Task: estimate the DFT-PBEsol result for a (001)-oriented surface of CoIr2 (C2/c) (4.3 Å slab).
Answer: density of states within about 0.2 eV of the Fermi energy 1.639 states/eV per atom and spin polarization near the Fermi level -19.15 %

Task: estimate the DFT-HSE06 result for a freestanding sheet of GeBiScTe4 (remark: doubtful).
Answer: E_vac − E_CBM 4.9 eV

Task: estimate the DFT-PBE result for a (001)-oriented surface of cuprostibite (dicopper antimonide) (12.3 Å slab).
Answer: surface energy γ 0.4 J/m^2

Q: What does DFT-PBEsol give for neutral C on the N site (C(N)) (next to 5 Ta) in Ta5NbC3N3 (Imm2) (cell size N_atoms = 36)?
A: The density of states within about 0.4 eV of the Fermi energy is 0.348 states/eV per atom.

Task: estimate the SevenNet-0 (machine-learned potential) result for a (010)-oriented surface of TaW6 (Fmmm) (11.2 Å slab).
Answer: surface energy γ 3.1 J/m^2

Task: estimate the DFT-PBEsol result for Ta3WMo2 (Amm2).
Answer: density of states within about 0.4 eV of the Fermi energy 0.694 states/eV per atom

Q: What does DFT-PBEsol give for a freestanding sheet of Bi3SbTe6?
A: The ionization energy is 5.3 eV.

Task: estimate the PW91 result for KCoMnAs2 (I-4m2) (remark: doubtful: it includes the strain energy of another functional's geometry).
Answer: formation enthalpy -0.3 eV atom⁻¹

Q: What does DFT-PBEsol give for CaF2-type cobalt disilicide?
A: The density of states within about 0.2 eV of the Fermi energy is 0.337 states/eV per atom and the average v_F is 7.629 10⁵ m/s.

Q: What does DFT-PBE give for neutral W on the Ti site (W(Ti)) in TiWAl4 (Amm2) (pure-element reservoirs, 36-atom supercell)?
A: The formation enthalpy is 1.5 eV.

Q: What does DFT-PBEsol give for a (010)-oriented surface of GaAl2Sb3 (Imm2) (19.6 Å slab)?
A: The surface energy γ is 0.7 J/m^2.

Q: What does DFT-r2SCAN give for zinc-blende AlAs (F-43m)?
A: The average volume per atom is 23 A^3/atom.
Experimentally, AlAs (F-43m) has a volume of 22.67 Å³/atom (diffraction).

Task: estimate the DFT-PBEsol result for a neutral Te vacancy (site 2 of 2) in Cd3Se2Te (P3m1) (36-atom cell).
Answer: mean outward relaxation of the nearest neighbours around the defect -0.406 Å and maximum displacement of a host atom from its unrelaxed position 0.705 Å

Task: estimate the rev-vdW-DF2 result for neutral Se on the W site (Se(W)) in TaWSe4 (P-6m2) (cell size N_atoms = 24).
Answer: mean outward relaxation of the nearest neighbours around the defect 0.114 Å and maximum displacement of a host atom from its unrelaxed position 0.182 Å

Q: What does DFT (LDA) give for ZrSiC2 (R3m) (remark: doubtful)?
A: The ⟨ε_∞⟩ is 14.76 and the isotropically averaged refractive index n(λ → ∞) is 3.842.

Task: estimate the DFT (LDA) result for B2AsSb (R3m).
Answer: calculated lowest direct bandgap 1.606 eV

Q: What does DFT-PBE give for a (110)-oriented surface of zinc blende aluminum antimonide (15.2 Å slab)?
A: The ionization energy is 4.7 eV.
As measured, it has an ionisation energy of 5.22 eV (single crystal, (110) face, 2e+17 carriers per cm³, 300 K, p-type, photoemission threshold).

Q: What does PBE+D3(BJ) give for a freestanding sheet of arsenic (Cmce) (5 ML)?
A: The electron work function is 4.2 eV.
In experiments on As (R-3m), the work function is 4.72 eV (photoelectric).

Task: estimate the DFT-HSE06 result for the (100) surface of rutile TiO2 (P42/mnm) (6.9 Å film).
Answer: calculated lowest direct bandgap 3.735 eV
Experimentally, bulk TiO2 (rutile, P42/mnm) has a smallest direct gap of 3.2 eV.

Q: What does DFT-PBE give for a neutral S vacancy (next to 6 Pb) in Pb2SnS3 (P-3m1) (24-atom cell, from the pure elements)?
A: The formation enthalpy is 2.1 eV.

Task: estimate the DFT-PBE result for a thin (110)-oriented layer of niobium carbide (thickness ~13 Å, V replacing the outermost Nb atoms).
Answer: density of states within about 0.2 eV of the Fermi energy 0.517 states/eV per atom

Q: What does DFT (LDA) give for a Ga atom occupying a Sn lattice site (Ga(Sn)) (next to 1 Ge and 3 Sn) in GeSn3 (P2/m) (doped with 4.17% gallium)?
A: The a is 7.631 Å, the b-axis length is 4.409 Å, the lattice parameter c is 7.671 Å, the average distance from the impurity site to the 4 nearest atoms is 2.566 Å and the ΔV/V (per-atom volumes) is -1.591 %.

Task: estimate the DFT-PBE result for a thin (010)-oriented layer of HfWO4 (thickness ≈ 10 Å, indexed as {110} in the underlying tetragonal cell).
Answer: a 3.062 Å, b-axis length 6.820 Å, average distance from each atom to its closest neighbor 1.998 Å and thickness excluding van der Waals radii 9.528 Å

Q: What does DFT-PBEsol give for a (110)-oriented surface of Heusler MnAu2Al (8.9 Å slab)?
A: The total magnetic moment per atom is 1.0 μ_B/atom.